Computed values

At the HSE06 level, Nb6Au7 (R-3m) (remark: doubtful: it includes the strain energy of another functional's geometry) shows a formation energy per atom of 0.16 eV atom⁻¹.

According to PBEsol, TaCo2Al (Fm-3m) (-1% biaxial strain in the (001) plane) has an electronic DOS in a window of about ±0.2 eV centered on the Fermi energy of 0.462 states/eV per atom, a Fermi velocity averaged over the Fermi surface of 2.795 10⁵ m/s, a spin polarization near the Fermi level of 12.99 %, a maximum atom-resolved spin moment of 0.955 μ_B, a strain energy per atom of 2.831 meV per atom and an average in-plane normal stress (+ tensile, − compressive) of -3.046 GPa. When unstrained TaCo2Al (Fm-3m) is measured, the ordered moment is 0.75 μB (for Co).

At the vdW-DF level, GaAl3BSb5 (R3m) shows a calculated electronic band gap of 0.00 eV.

According to rSCAN, RbCuAlF6 (P312) has a magnetization M of 0.11 μB/atom.

At the HSE06 level, MnRuRhGa (R3m) (at 12 GPa) shows a calculated electronic band gap of 0.00 eV.

According to revTPSS, BaHfPb2O6 (P4mm) has a calculated minimum direct band gap of 1.540 eV.

According to PBEsol, ZnInPSe (R3m) has a lattice parameter along the a axis of 4.085 Å, a cell parameter along the c axis of 19.90 Å, a mass density of 5.026 g/cc and an average nearest-neighbor distance of 2.414 Å.

According to MS-B86bl, In2NbBr6 (C2/m) has a calculated electronic band gap of 0.00 eV.

At the mBEEF level, Ca2Ti2SnO8 (C2/m) (remark: doubtful) shows an effective mass of electrons of 2.21 mₑ.

At the PET-MAD-S 1.6+D3(BJ) (machine-learned potential) level, C7H10O5 (P21) (at 0.5 GPa) (remark: without LO-TO splitting) shows a top zone-centre optical mode of 3328 1/cm.

According to r2SCAN, RbLiTeBr4Cl2 (C2) has a Debye temperature from elastic wave velocities of 125.9 K.

According to PBEsol+SOC, SrAg2GeSi (I4mm) has an electronic DOS in a window of about ±0.2 eV centered on the Fermi energy of 0.297 states/eV per atom.

At the PBEsol level, TiTaCu5Pt (Pmm2) shows an electronic DOS in a window of about ±0.2 eV centered on the Fermi energy of 0.701 states/eV per atom, an isotropic shear modulus μ (Hill approximation) of 50.68 GPa, a modulus of elasticity (Hill average) of 138.8 GPa, a Poisson's ratio ν_H in the Hill approximation of 0.369, an aggregate compressional wave velocity V_P of 4.611 km/s and a v_t (polycrystal) of 2.099 km/s.

According to PET-MAD-S 1.6 (machine-learned potential), Cd2Zn3SeSTe3 (Cm) has a volume per atom of 27.9 Å³/atom.

At the evGW@r2SCAN level, SnGeSSe (Pm) (+1.5% shear strain between [100] and [001]) shows a calculated electronic band gap of 0.64 eV.

According to mBJ, CuAlF4 (P-43m) (at 6 GPa) has an effective mass of electrons of 0.64 mₑ.

According to r2SCAN, Sc2TaNbO8 (Pnc2) (+1.2% biaxial strain in the (001) plane) has a volume per atom of 11.7 Å³/atom.

According to PET-MAD-S 1.6 (machine-learned potential), CaAgSn2 (P4/nmm) (remark: without LO-TO splitting) has a top zone-centre optical mode of 189 1/cm.

According to MACE-MPA-0 (machine-learned potential), Ge (P43212) (+1% biaxial strain in the (001) plane) has a volume per atom of 22.2 Å³/atom. In the lab, unstrained Ge (P43212) shows a volume of 20.45 Å³/atom (diffraction).

At the HSE06 level, NbRu6Si5 (Cmmm) shows a volume per atom of 12.9 Å³/atom.

According to PBEsol, KHgTlCl6 (P312) (remark: without LO-TO splitting) has a top zone-centre optical mode of 242 1/cm.

At the AM05 level, LaRuFeSi2 (I-4m2) shows an electronic DOS in a window of about ±0.2 eV centered on the Fermi energy of 0.564 states/eV per atom.

At the LDA level, ZrRuCo4 (F-43m) (remark: doubtful: it includes the strain energy of another functional's geometry) shows a formation energy per atom of -0.16 eV atom⁻¹.

According to PET-OMat-S (machine-learned potential), zinc-blende MgSe (+3% biaxial strain in the (001) plane) has a volume per atom of 27.4 Å³/atom.